MACE-MPA-0 (machine-learned potential) run on FeRu3Zn2Si2 [I4mm] finished: bulk elastic modulus = 176 GPa
MACE-MPA-0 (machine-learned potential) run on NiPt2CoSi4 [Pm, #6] finished: bulk elastic modulus = 184 GPa
PET-MAD-S 1.6 (machine-learned potential) run on In2Al3YN6 [P3m1, #156] finished: bulk elastic modulus = 211 GPa
PET-OMat-S (machine-learned potential) run on MoZrCSi [R3m, #160] finished: bulk elastic modulus = 164 GPa
DFT-PBEsol run on S [Pmma, #51] finished: bulk elastic modulus = 33 GPa [expt.: S (Fddd): bulk modulus = 7.8 GPa (298 K)]
PET-OMat-S+D3(BJ) (machine-learned potential) run on ordered Rb0.5K0.5LaS2 [C2/m, #12] finished: bulk elastic modulus = 40 GPa
MACE-MPA-0 (machine-learned potential) run on HfS2O6 [Pa-3, #205] finished: bulk elastic modulus = 56 GPa
DFT-PBEsol run on GaSc2N3 [I4/mmm, #139] finished: bulk elastic modulus = 210 GPa
DFT (r2SCAN) run on ordered Ba0.5Ca0.5NbO3 [P4/mmm, #123] finished: bulk elastic modulus = 189 GPa
MACE-MPA-0 (machine-learned potential) run on AlRuTi2 [P4/mmm, #123] finished: bulk elastic modulus = 172 GPa
DFT-PBE run on isoferroplatinum (FePt3) (remark: not the ground state) finished: bulk elastic modulus = 226 GPa
SevenNet-l3i5 (machine-learned potential) run on Ni2PtRuSi4 [Pm, #6] finished: bulk elastic modulus = 180 GPa
DFT-PBEsol run on tausonite (TiSrO3) finished: bulk elastic modulus = 185 GPa [expt.: bulk modulus = 176 GPa (tausonite, powder, isothermal, static compression)]
r2SCAN+rVV10 run on galena (PbS), rock-salt (B1) input geometry finished: bulk elastic modulus = 61 GPa [expt.: bulk modulus = 58.6 GPa (295 K, Voigt-Reuss-Hill average of measured elastic constants)]
DFT (LDA) run on rock-salt TaC [Fm-3m] finished: bulk elastic modulus = 366 GPa [expt.: bulk modulus = 344 GPa (room-temperature experiment of Brown et al. 1966)]
PBE+D3(BJ) run on Pt3S2Se4 [C2/m, #12] finished: bulk elastic modulus = 64 GPa
GFN1-xTB (tight binding) run on BP [P-6m2] finished: bulk elastic modulus = 76 GPa [expt.: BP (F-43m): bulk modulus = 172 GPa]
MACE-MPA-0 (machine-learned potential) run on half-Heusler BiNiY finished: bulk elastic modulus = 98 GPa
DFT (LDA) run on B1 ZrN finished: bulk elastic modulus = 284 GPa [expt.: bulk modulus = 248 GPa]
PET-OMat-S (machine-learned potential) run on ZrGa2BaO6 [P4/mmm, #123] finished: bulk elastic modulus = 165 GPa
DFT-PBE run on Nb2TaN3 [Cm, #8] finished: bulk elastic modulus = 320 GPa
DFT (LDA) run on ZnPb2F6 [I4/mmm, #139] finished: bulk elastic modulus = 92 GPa
DFT (LDA) run on Ge2Sc2Te5 [P-3m1, #164] finished: bulk elastic modulus = 41 GPa
MACE-MPA-0 (machine-learned potential) run on AlCoMo2 [F-43m, #216] finished: bulk elastic modulus = 227 GPa
DFT (LDA) run on gamma-CuBr finished: bulk elastic modulus = 70 GPa [expt.: bulk modulus = 36.6 GPa (powder, high-pressure neutron diffraction)]
SevenNet-l3i5 (machine-learned potential) run on InAlS3 [R32] finished: bulk elastic modulus = 84 GPa
EAM (force field) run on Co [Fd-3m, #227] finished: bulk elastic modulus = 199 GPa [expt.: Co (P63/mmc): bulk modulus = 183 GPa]
MACE-MPA-0 (machine-learned potential) run on MnFePtNi [Pmmm] finished: bulk elastic modulus = 183 GPa
PET-OMat-S (machine-learned potential) run on SnIn3Cu2Au2 [Pmm2, #25] finished: bulk elastic modulus = 68 GPa
MACE-MPA-0 (machine-learned potential) run on HfZn4SiO8 [I-4, #82] finished: bulk elastic modulus = 103 GPa
MACE-MPA-0 (machine-learned potential) run on Zr3Si3N8 [R3] finished: bulk elastic modulus = 128 GPa
MACE-MPA-0+D3(BJ) (machine-learned potential) run on NbCu3Te2S2 [Cmm2, #35] finished: bulk elastic modulus = 42 GPa